First-principles data

## ScRhTe (F-43m)
HSE06 results
calculated least direct gap: 0.99 eV

## LuBi3O6 (R-3)
HSE06 results
calculated least direct gap: 3.58 eV
calculated band gap with spin-orbit coupling: 3.17 eV

## Mg₂GeO₄ (Pnma, #62)
HSE06 results
calculated least direct gap: 5.47 eV
expt.: Mg2GeO4 (spinel, Fd-3m): optical gap = 5.1 eV (film, spectroscopic ellipsometry)

## Cs₂RuCl₆ (Fm3̄m, #225)
HSE06 results
calculated least direct gap: 1.74 eV

## Rb₂NaMoCl₆ (Fm3̄m, #225)
HSE06 results
calculated least direct gap: 3.65 eV
density: 2.99 g/cm³
energy above competing phases: -10 meV/atom

## Ca₂(O₂)Cl₂ (C2/m, #12)
r²SCAN results
calculated least direct gap: 4.61 eV

## DySbTe₃ (R3m, #160)
HSE06 results
remark: 4f levels left out
calculated least direct gap: 1.10 eV

## AuSiP (R3m, #160)
HSE06 results
calculated least direct gap: 1.61 eV

## CaBi4O9 (Cmc21)
HSE06 results
calculated least direct gap: 1.25 eV
density: 8.32 g/cm³
energy above competing phases: 18 meV/atom

## Mg₂Cd₃TeS₄ (I4̄m2, #119)
HSE06 results
calculated least direct gap: 1.91 eV

## CdZnTe2 (P-4m2)
HSE06 results
calculated least direct gap: 1.82 eV

## ZnAlON (Pca2₁, #29)
HSE06 results
calculated least direct gap: 3.64 eV
density: 4.60 g/cm³
energy above competing phases: 13 meV/atom

## BiGeTe₃ (R3̄, #148)
HSE06 results
calculated least direct gap: 0.89 eV

## GeAsSe (Pnna)
HSE06+D3 results
calculated least direct gap: 2.06 eV
density: 5.22 g/cm³
energy above competing phases: -6 meV/atom
expt.: density = 5.03 g/cm³ (X-ray density, X-ray diffraction)

## ZnAl4As4Se (R3m)
r²SCAN results
calculated least direct gap: 2.14 eV

## Mg₂CdS₃ (Fdd2, #43)
HSE06 results
calculated least direct gap: 3.61 eV

## Ag₂GaBTe₄ (I4̄, #82)
HSE06 results
calculated least direct gap: 1.61 eV
density: 6.09 g/cm³
energy above competing phases: 83 meV/atom

## KAuSe₂ (P4/mbm, #127)
HSE06 results
calculated least direct gap: 1.95 eV

## La₃ZnCrS₇ (P6₃, #173)
HSE06 results
calculated least direct gap: 2.03 eV

## NaErTe2 (R-3m)
HSE06 results
remark: 4f levels left out
calculated least direct gap: 3.07 eV

## SrHf(BO₃)₂ (R3̄, #148)
PBE0 results
calculated least direct gap: 7.91 eV
calculated band gap with spin-orbit coupling: 7.78 eV
density: 5.23 g/cm³
energy above competing phases: -14 meV/atom

## Ag₂HgGeTeS₃ (Cm, #8)
HSE06 results
calculated least direct gap: 0.90 eV
density: 5.84 g/cm³
energy above competing phases: 41 meV/atom

## BiP₅ (P2₁, #4)
HSE06 results
calculated least direct gap: 0.39 eV

## MgGa₂SiN₄ (I4̄2m, #121)
HSE06 results
calculated least direct gap: 4.41 eV

## Al₂CS (R3̄m, #166)
HSE06 results
calculated least direct gap: 2.96 eV

## CaMg₂Ga₂N₄ (Cm, #8)
r2SCANh results
calculated least direct gap: 2.89 eV
calculated band gap with spin-orbit coupling: 2.89 eV
density: 4.23 g/cm³
energy above competing phases: 14 meV/atom

## Ba₅Bi₃O (Fmmm, #69)
HSE06 results
calculated least direct gap: 0.73 eV
density: 6.26 g/cm³
energy above competing phases: -2 meV/atom

## InGaS₃ (Cmc2₁, #36)
HSE06+D3 results
calculated least direct gap: 3.00 eV
density: 4.34 g/cm³
energy above competing phases: -10 meV/atom
expt.: InGaS3 (P61): band gap = 2.73 eV (imaging spectroscopic ellipsometry)

## CdHfO3 (Pnma)
HSE06 results
calculated least direct gap: 4.06 eV

## double perovskite Sr₂YOsO₆
HSE06 results
calculated least direct gap: 2.41 eV

## CdAl₄Sb₄S (R3m, #160)
HSE06 results
calculated least direct gap: 1.35 eV

## alpha-LiAlO₂
r2SCANh results
calculated least direct gap: 8.62 eV
density: 3.45 g/cm³
energy above competing phases: -85 meV/atom
expt.: density = 3.4 g/cm³ (α, theoretical density)